First-principles data

Formula  Space group  System  expt.  Method  Remark  Result
ordered AgTe$_{0.5}$S$_{1.5}$  Cc, No. 9  -  -  an optimally tuned hybrid (PBE-based)  -  tuned percentage of short-range HF exchange 23.6 %; quadratic spread of the Wannier function used to tune the functional 2.32 Å²
Li2Ti3O7  P21/m  -  -  Meep, on r2SCAN with the gap of HSE06  -  efficiency of one zone of a flat lens at a wavelength of 532 nm 34.7 %
BaCuSn$_{2}$  Cmcm, No. 63  (100) surface plane  -  DFT-LDA  -  specific surface energy 0.81 J m⁻²
PrNHCl  P6$_{3}$mc, No. 186  -  -  rev-vdW-DF2  -  atomic volume 17.8 A^3/atom
keatite (silica)  P4$_{3}$2$_{1}$2, No. 96  -  SiO2 (P42/mnm): optical gap 8.75 eV (single crystal, 290 K, optical absorption threshold)  HSE06 hybrid DFT  -  calculated E$_{g}$^dir 7.61 eV
wurtzite ZnO  P63mc  -  thermal conductivity 60 W/(m K) (wurtzite, in the basal plane), thermal conductivity 54 W/(m K) (single crystal, along c, 300 K)  r2SCAN meta-GGA  -  lattice thermal conductivity along the a axis at 300 K from the Boltzmann transport equation with r2SCAN 46.57 W/m-K; BTE-calculated b-direction phonon thermal conductivity κ$_{ph}$ at 300 K in r2SCAN 46.57 W/m-K; r2SCAN BTE lattice thermal conductivity along c at 300 K 53.28 W/m-K; mean free path above which phonons carry half of the heat at 300 K (Boltzmann transport, r²SCAN) 120.3 nm; mean κ$_{lat}$ at 300 K with no phonon–isotope scattering (r2SCAN phonon BTE) 54.10 W/m-K; 4ph scattering rate Γ$_{4ph}$ normalised by the total rate for heat-carrying modes at 300 K (BTE with r2SCAN force constants) 14.0 %
RaTa$_{7}$O$_{9}$  P4/mmm, No. 123  -  -  r2SCAN meta-GGA  -  atomic volume 12.9 A^3/atom
Hf$_{2}$MoAl$_{3}$  R$\bar{3}$m, No. 166  (02$\bar{2}$1) surface plane  -  r2SCAN meta-GGA  -  specific surface energy 2.01 J m⁻²
NaEu$_{2}$S$_{3}$  Immm, No. 71  -  -  r2SCAN meta-GGA  -  formation energy per atom -2.12 eV per atom
Ba2Ca(BO3)2  C2/m  -  -  Boltzmann equation in r2SCAN  -  r2SCAN BTE coherent share of κ$_{lat}$ at 300 K 10.41 %; lattice thermal conductivity anisotropy ratio κ$_{max}$/κ$_{min}$ at 300 K (BTE, r2SCAN) 1.52; worst-direction phonon thermal conductivity k$_{ph}$ at 300 K (Boltzmann transport, r2SCAN) 2.18 W/m-K; average phonon linewidth-to-frequency ratio at 300 K from the Boltzmann transport equation with r2SCAN 3.18 %; directionally averaged lattice contribution to the thermal conductivity at 300 K (DFT, r2SCAN) 2.64 W/m-K
InGeSe  R$\bar{3}$m, No. 166  -  -  Boltzmann equation in the hybrid HSE06+D3  -  κ$_{L}$,max/κ$_{L}$,min at 300 K (HSE06, BTE) 6.04; wave-like tunneling fraction of κ$_{L}$ at 300 K from the Boltzmann transport equation with HSE06 0.34 %; average phonon linewidth as a percentage of frequency at 300 K from a BTE calculation at the HSE06 level 0.55 %; lattice contribution to the thermal conductivity at 300 K, minimized over direction (Boltzmann equation, HSE06 hybrid functional) 2.76 W/m-K; HSE06-BTE ⟨κ$_{l}$⟩ at 300 K 12.03 W/m-K; κ$_{l}$,avg (HSE06, T = 300 K, grain size 20 nm) 2.854 W/m-K
TlSn$_{4}$S$_{8}$  C2/m, No. 12  -  -  r2SCAN+rVV10, from the Fermi surface  -  ⟨ω$_{p}$⟩ 2.27 eV
CaHgO$_{2}$  R$\bar{3}$m, No. 166  -  -  r2SCAN+rVV10  -  magnetization M 0.00 Bohr magnetons per atom
CaAg$_{2}$Ge$_{2}$  I4/mmm, No. 139  -  -  DFT (PBEsol)  -  formation energy per atom -0.35 eV per atom
calcium titanate  R$\bar{3}$, No. 148  -  -  r2SCAN with the gap of HSE06, with independent particles  -  film extinction coefficient at 532 nm 0.00; film refractive index at 532 nm 2.08
half-Heusler MgPtSb  -  -  -  r2SCAN meta-GGA  -  ρ$_{calc}$ 9.09 g/cm^3; signed distance to the hull of all other phases (positive above) -101 meV/atom; cohesive energy 4.10 eV per atom; total DOS at the Fermi energy 0.40 per eV per atom
orthorhombic BaZn$_{2}$As$_{2}$  -  -  -  r2SCAN+rVV10  -  ρ$_{calc}$ 6.09 g/cm^3; signed distance to the hull of all other phases (positive above) -121 meV/atom; cohesive energy 3.18 eV per atom
NaIrP  P4/nmm  (001) surface  -  r2SCAN meta-GGA  -  specific surface energy 0.28 J m⁻²
MnRu3  P63/mmc  j: 1.2, double counting: fixed, bands: r2scan, kelvin: 600  -  r2SCAN+DMFT at 600 K with J = 1.2 eV and a fixed double counting, paramagnetic, with an assumed rate for phonons  -  DMFT resistivity in the paramagnetic state at 600 K 50 uOhm cm; paramagnetic DMFT Seebeck coefficient at 600 K -0.5 μV/K
Sr14Sn3As12  R3  -  -  r2SCAN+rVV10  -  ρ$_{calc}$ 4.85 g/cm^3; signed distance to the hull of all other phases (positive above) -23 meV/atom; cohesive energy 3.80 eV per atom
Ba2P2Se6  P21/c  -  -  a photodiode's simulation (drift-diffusion, with HSE06's gap and AMSET on r2SCAN's bands)  -  photodiode 3 dB bandwidth 0.98 GHz; efficiency-bandwidth product 0.98 GHz; saturation current density J$_{sat}$ 86.8 A/cm²; QE at 213 nm 100 %
Sc$_{5}$Al$_{3}$  C2/m, No. 12  (001) surface plane  -  r2SCAN meta-GGA  -  specific surface energy 1.32 J m⁻²
Na$_{7}$Ti$_{13}$O$_{26}$  P$\bar{1}$, No. 2  -  -  r2SCAN meta-GGA  -  atomic volume 12.0 A^3/atom
scheelite-type HfSiO4  I41/a  -  HfSiO4 (hafnon (zircon structure), I41/amd): formation enthalpy -2050.6 kJ/mol (298 K, drop solution calorimetry)  r2SCAN meta-GGA  -  formation energy per atom -3.38 eV per atom
Ba3SiO5  I4/mcm  -  -  a photodiode's simulation (drift-diffusion, with HSE06's gap and AMSET on r2SCAN's bands)  -  photodiode 3 dB bandwidth 0.23 GHz; efficiency-bandwidth product 0.23 GHz; saturation current density J$_{sat}$ 41.1 A/cm²; QE at 193 nm 100 %
Y$_{4}$MgCu  F$\bar{4}$3m, No. 216  -  -  r2SCAN meta-GGA  -  rigidity modulus 22 GPa; Young's modulus 58 GPa
Ti$_{2}$VO$_{5}$  C2/c, No. 15  -  -  HSE06 hybrid DFT  without scattering by spins, k-mesh untested  phonon thermal conductivity along a at 300 K from the BTE with HSE06 force constants 8.78 W/m-K; phononic thermal conductivity κ$_{ph}$ parallel to the crystallographic b axis at 300 K from the BTE at the HSE06 level 8.17 W/m-K; HSE06 κ$_{ph}$(300 K) along the crystallographic c axis from the Peierls–Boltzmann equation 9.97 W/m-K; Tr(κ$_{L}$)/3 of the isotope-pure crystal at 300 K from the phonon Boltzmann equation with HSE06 9.02 W/m-K; phonon thermal conductivity in the direction of highest conductivity at 300 K from HSE06 Boltzmann transport calculations 10.05 W/m-K
Li3AuO3  P42/mnm  -  -  HSE06 hybrid DFT  -  calculated bandgap 3.62 eV
Ca$_{4}$GaSi$_{3}$  Pmm2, No. 25  -  -  r2SCAN+rVV10  -  formation energy per atom -0.62 eV per atom
filled Re3B-type V$_{3}$PN  -  -  -  DFT (PBEsol)  -  lowest principal resistivity ρ$_{min}$ at 300 K (phonon scattering only) 52.75 uOhm cm; electrical resistivity anisotropy ratio (max/min) 1.96; resistivity due to phonon scattering at 77 K, calculated with Ziman's formula 8.96 uOhm cm; relative temperature coefficient of the electron-phonon resistivity, d(ln ρ)/dT, at 300 K 0.390 % per K; Drude scattering time τ at 300 K 5.1 fs; PBEsol plasma energy 3.69 eV
strontium nickelate  P6$_{3}$mc, No. 186  -  -  r2SCAN meta-GGA  -  magnetization M 0.00 Bohr magnetons per atom
CaAu2Zn3  P6/mmm  -  -  Eliashberg theory (on r2SCAN's linear response, with PBEsol's spin-orbit correction)  -  Sommerfeld constant from r2SCAN with any spin-orbit coupling correction included 8.89 mJ/(mol K²); anisotropic Migdal–Eliashberg critical temperature T$_{c}$ (r²SCAN, SOC-corrected where applicable) 2.6 K; dimensionless e-ph coupling constant 0.65; T$_{c}$ (isotropic Migdal–Eliashberg) 2.1 K; r2SCAN pairing gap variation over the Fermi surface, with spin-orbit correction if any 66 %; London magnetic penetration depth of the defect-free crystal (r2SCAN plus any SOC correction) 39 nm